When V2Pt3 (No. 71) is calculated with PET-OMAD-S (machine-learned potential), the volume is 14 Å³ per atom.
When unstrained MgSiO3 (Pbca) is measured, the volume is 10.42 Å³/atom (diffraction). When MgSiO3 post-perovskite (Cmcm) (-3% biaxial strain in the (001) plane) is calculated with SCAN, the volume is 8 Å³ per atom.
Experimentally, C4H12I4N2 (P-1) has a volume of 14.74 Å³/atom (295 K, diffraction). We ran r2SCAN meta-GGA on C4H12I4N2 (No. 2) and found that its volume is 15 Å³ per atom.
When Si2SO3 (No. 5) (C2 atomic arrangement with 54% mixed pairs) is calculated with HSE06 hybrid DFT, the volume is 17 Å³ per atom.
In experiments on LaN (Fm-3m), the volume is 18.50 Å³/atom (diffraction). When rocksalt LaN is calculated with HSE06 hybrid DFT, the volume is 18 Å³ per atom.
When BeCuGaSe3 (No. 9) (+0.5% isotropic strain within the (001) plane) is calculated with MACE-MPA-0 (machine-learned potential), the volume is 21 Å³ per atom.
We ran GGA-PBEsol on MnFeCo2Pb2 (Pmc21) and found that its volume is 15 Å³ per atom.
When C2H6Br5SeTa (No. 36) (pressure: 4 GPa) is calculated with HSE06+D3(BJ), the volume is 16 Å³ per atom.
We ran HSE06 hybrid DFT on CaPd4O8 (No. 166) and found that its volume is 14 Å³ per atom.
We ran rev-vdW-DF2 on Ga3Se2S (No. 156) (pressure: 2 GPa) and found that its volume is 22 Å³ per atom.
As measured, unstrained Pu2O3 (P-3m1) has a volume of 15.21 Å³/atom (diffraction). When Pu2O3 (No. 164) (+1.2% [11-20] uniaxial strain) is calculated with r2SCAN meta-GGA, the volume is 15 Å³ per atom.
We ran MACE-MPA-0 (machine-learned potential) on Ni2AgIn4 (No. 166) and found that its volume is 21 Å³ per atom.